DFT results

## WO (space group Pm-3m)
MACE-MPA-0 (machine-learned potential) results
V/N: 14.2 A^3/atom

## hexagonal diamond Si (space group P63/mmc), -0.75% biaxial strain in the (0001) plane
HSE06@PBE results
calculated band gap E_g: 0.97 eV
measured: unstrained Si (4-layer polytype, P63/mmc): band gap 1.2 eV (optical transmission)

## Sn₂In₂AuSb (space group R3m), biaxially strained by -1.2% in the (0001) plane
GGA-PBEsol results
electronic DOS in a window of about ±0.2 eV centered on the Fermi energy: 0.404 states/eV per atom
mean in-plane stress (negative in compression): -0.815 GPa

## AlAgNCl (space group R3m)
PBE+D3(BJ) results
remark: doubtful
Fermi-surface average of v_F: 2.321 10⁵ m/s

## ZrO₂ (space group P4₂/nmc)
LDA results
density: 6.304 g/cm^3
average distance from each atom to its closest neighbor: 2.075 angstrom
unit cell dimension a: 3.563 angstrom
lattice parameter c: 5.114 angstrom
mean Zr-site bond distance (CN = 8): 2.200 angstrom
measured: density 6.1 g/cm³ (tetragonal, high-temperature form), a = 5.11 Å (tetragonal, face-centred fluorite-type cell)

## Ga₂SeS (space group P-6m2)
HSE06@PBE results
calculated band gap E_g: 1.77 eV

## Nb₂CN (space group P4/mmm), biaxially strained by -0.5% in the (001) plane
GGA-PBEsol results
electronic DOS in a window of about ±0.2 eV centered on the Fermi energy: 0.425 states/eV per atom
Fermi-surface average of v_F: 7.951 10⁵ m/s
E(ε) − E(0): 1.397 meV atom⁻¹
mean in-plane stress (negative in compression): -3.885 GPa

## SnPbBr₄, 2D slab
GGA-PBE results
IP: 6.54 eV